When CaNiF3 (Pm-3m) is calculated with PBEsol, the E_f is -2.1 eV atom⁻¹.

We ran PBE on TaScO4 (I-4m2) (remark: doubtful: it includes the strain energy of another functional's geometry) and found that its E_f is -3.2 eV atom⁻¹.

When TaNbMoP3 (P-6) is calculated with PBEsol, the E_f is -1.0 eV atom⁻¹.

When Ga2ScCu3O6 (C2/m) is calculated with PBEsol, the E_f is -1.7 eV atom⁻¹.

When CuIr (P-6m2) is calculated with r2SCAN, the E_f is 0.1 eV atom⁻¹.

When L12 Al3Sc is calculated with PBEsol, the E_f is -0.5 eV atom⁻¹. In experiments on it, the formation enthalpy is -174 kJ/mol (L12 ordered cubic, 300 K).

When RuRhNiAl3 (P4mm) is calculated with PBEsol, the E_f is -0.8 eV atom⁻¹.

When SnPdAuIn (P3m1) is calculated with SevenNet-0 (machine-learned potential), the E_f is -0.4 eV atom⁻¹.

When MoTiC (I41md) is calculated with r2SCAN, the E_f is -0.5 eV atom⁻¹.

When 3R-CaSi2 is calculated with PBEsol, the E_f is -0.4 eV atom⁻¹. As measured, CaSi2 (C12, R-3m) has a formation enthalpy of -151 kJ/mol (298 K).

When IrNb (P4/mmm) is calculated with PBEsol, the E_f is -0.5 eV atom⁻¹.

When Zr2HfCN2 (P3m1) is calculated with r2SCAN, the E_f is -1.7 eV atom⁻¹.

When RhCu3 (Pm-3m) is calculated with PBE, the E_f is 0.1 eV atom⁻¹.

We ran PET-OMat-S+D3(BJ) (machine-learned potential) on SiSn (P-6m2) and found that its E_f is 0.1 eV atom⁻¹.

When CuInS2 (P3m1) is calculated with BLYP, the E_f is -0.5 eV atom⁻¹. Experiment gives CuInS2 (I-42d) a formation enthalpy of -221.7 kJ/mol, or -0.5744 eV/atom.

When Al5RuTi2 (P4/mmm) is calculated with r2SCAN, the E_f is -0.4 eV atom⁻¹.

When TiSiC2 (P3m1) is calculated with PBEsol, the E_f is -0.1 eV atom⁻¹.

When AuRh2Sc3 (P-3m1) is calculated with PBEsol, the E_f is -0.9 eV atom⁻¹.

When NaNCO (R3m) is calculated with PBE, the E_f is -1.0 eV atom⁻¹. When it is measured, the formation enthalpy is -405 kJ/mol (298.15 K, critically evaluated thermochemical data).

We ran PBE on OsB2 (P63/mmc) and found that its E_f is -0.2 eV atom⁻¹.

We ran MACE-MPA-0 (machine-learned potential) on AuAg2 (R-3m) and found that its E_f is 0.0 eV atom⁻¹.

When GaPt3 (I4/mcm) is calculated with PET-OMat-S (machine-learned potential), the E_f is -0.4 eV atom⁻¹. In experiments on GaPt3 (Pm-3m), the formation enthalpy is -165 kJ/mol (powder, direct synthesis calorimetry at 1373 K).

We ran rSCAN on fergusonite LaNbO4 (C2/c) (remark: doubtful: it includes the strain energy of another functional's geometry) and found that its E_f is -3.4 eV atom⁻¹.

We ran PBE on TaZr2TiN4 (P4/mmm) and found that its E_f is -1.5 eV atom⁻¹.